Simulation summary

We ran r2SCAN+rVV10 on AuBr2K (#14) and found that its formation energy is -1.0 eV/atom.
When LiOsO3 (R-3) is calculated with DFT (r2SCAN), the formation energy is -1.4 eV/atom.
When barium hexafluoroiridate(IV) (BaIrF6) (#166) is calculated with DFT (PBE), the formation energy is -2.5 eV/atom.
We ran DFT (r2SCAN) on Ir3Ni4Pt2Ta3 (#12) and found that its formation energy is -0.6 eV/atom.
When MgSiTe4Tl2 (#121) is calculated with HSEsol, the formation energy is -0.5 eV/atom.
Experiment gives La4Pb3 (I-43d) a formation enthalpy of -489 kJ/mol (give or take 0.022, at 300 K, by direct isoperibol calorimetry). When La4Pb3 (I-43d) is calculated with r2SCAN+rVV10, the formation energy is -0.8 eV/atom.
When AsLaPt (#194) is calculated with DFT (r2SCAN), the formation energy is -1.5 eV/atom.
When CuLu2MnO5 (#31) is calculated with DFT (r2SCAN), the formation energy is -2.8 eV/atom.
We ran DFT (r2SCAN) on TiAsSe (Immm) and found that its formation energy is -1.0 eV/atom.
When MgTi2H7 (Immm) is calculated with DFT (r2SCAN), the formation energy is -0.3 eV/atom.
When HgLuSn (#189) is calculated with DFT (r2SCAN), the formation energy is -0.3 eV/atom.
In experiments on NbN (phase not stated), the formation enthalpy is -56.2 kcal/mol (298 K). We ran DFT (PBE) on hexagonal epsilon-niobium nitride and found that its formation energy is -0.9 eV/atom.
When AlH2Ti7 (#225) is calculated with DFT (r2SCAN), the formation energy is -0.2 eV/atom.
We ran DFT (PBE) on RbLa2F7 (P-1) and found that its formation energy is -3.8 eV/atom.
We ran DFT (r2SCAN) on Be3Mo (#166) and found that its formation energy is -0.3 eV/atom.
In the lab, BeH2 (amorphous) shows a formation enthalpy of -19 kJ/mol. We ran hybrid DFT (HSE06) on beryllium hydride (BeH2) (#21) and found that its formation energy is 0.0 eV/atom.
When I4LiTl (#5) is calculated with DFT (PBE), the formation energy is -0.6 eV/atom.
When NaMnF4 (C2/m) is calculated with hybrid DFT (HSE06), the formation energy is -2.8 eV/atom.
When BaCsInTe3 (#63) is calculated with DFT (r2SCAN), the formation energy is -1.3 eV/atom.
We ran r2SCAN+rVV10 on Br2S2TcTi (#2) and found that its formation energy is -1.1 eV/atom.
As measured, GeV3 (Pm-3n) has a formation enthalpy of -141.2 kJ/mol (cubic, 298 K). When Cr3Si-type GeV3 is calculated with DFT (r2SCAN), the formation energy is -0.4 eV/atom.
We ran r2SCAN+U on Co2Li3O5 (#5) and found that its formation energy is -1.7 eV/atom.
When Cs2RuH5 (Cm) is calculated with DFT (r2SCAN), the formation energy is -0.2 eV/atom.
When LaTiO3 (R-3c) is calculated with DFT (PBE), the formation energy is -3.2 eV/atom.
We ran DFT (r2SCAN) on Be2F6KNa (#15) and found that its formation energy is -3.4 eV/atom.
When AcAl2Si2 (#139) is calculated with DFT (r2SCAN), the formation energy is -0.4 eV/atom.
Measurements on BaF2 (Fm-3m) find a formation enthalpy of -1207.1 kJ/mol, or -4.1703 eV/atom (298 K). When barium fluoride (BaF2) (#136) is calculated with hybrid DFT (HSE06), the formation energy is -3.9 eV/atom.
We ran DFT (r2SCAN) on AsAuBa2 (#38) and found that its formation energy is -1.1 eV/atom.
We ran DFT (r2SCAN) on BGd2Si2 (#63) and found that its formation energy is -0.3 eV/atom.
We ran hybrid DFT (HSE06) on CsF6GaTl2 (#2) and found that its formation energy is -2.5 eV/atom.
We ran DFT (r2SCAN) on CaI2O8 (#3) and found that its formation energy is -0.8 eV/atom.
When YCo3 (Cmcm) is calculated with DFT (r2SCAN), the formation energy is 0.1 eV/atom.